{"compound": "monoclinic YVOSe2", "space_group": "C2/m, monoclinic", "system": "at 10 GPa", "method": "DFT-PBEsol", "atomic volume [Å³ per atom]": 15.8}
{"compound": "tetragonal ScIn", "space_group": "P4/mmm, tetragonal", "method": "optPBE-vdW", "atomic volume [Å³ per atom]": 22.7}
{"compound": "rhombohedral Al5N2P3", "space_group": "R3m, rhombohedral", "method": "rev-vdW-DF2", "atomic volume [Å³ per atom]": 16.4}
{"compound": "orthorhombic AgCu2PS4", "space_group": "Pmn2_1, orthorhombic", "method": "MACE-MPA-0 (machine-learned potential)", "atomic volume [Å³ per atom]": 19.0}
{"compound": "tetragonal Rh3AuZn2", "space_group": "P4/mmm, tetragonal", "method": "r2SCAN+SOC", "atomic volume [Å³ per atom]": 14.1}
{"compound": "In2GaAlAs4", "space_group": "Pm", "method": "DFT-HSE06", "atomic volume [Å³ per atom]": 25.6}
{"compound": "tetragonal Rb2SCl4IBr", "space_group": "I4mm, tetragonal", "method": "DFT-PBEsol", "atomic volume [Å³ per atom]": 29.3}
{"compound": "Y2BiO2", "space_group": "I4/mmm", "method": "DFT-HSE06", "atomic volume [Å³ per atom]": 20.1}
{"compound": "RbIrSe2", "space_group": "R-3m", "method": "DFT (LDA)", "atomic volume [Å³ per atom]": 22.8}
{"compound": "NaYO2", "space_group": "P63/mmc", "system": "+2% uniaxial strain along [11-20]", "measured": "unstrained NaYO2 (C2/c): volume = 13.62 Å³/atom (diffraction)", "method": "BLYP", "atomic volume [Å³ per atom]": 15.0}
{"compound": "monoclinic GePbSi2C3Sn", "space_group": "Cm, monoclinic", "method": "DFT (LDA)", "atomic volume [Å³ per atom]": 15.1}
{"compound": "hexagonal LiBaAs", "space_group": "P-6m2, hexagonal", "method": "DFT-PBEsol", "atomic volume [Å³ per atom]": 26.3}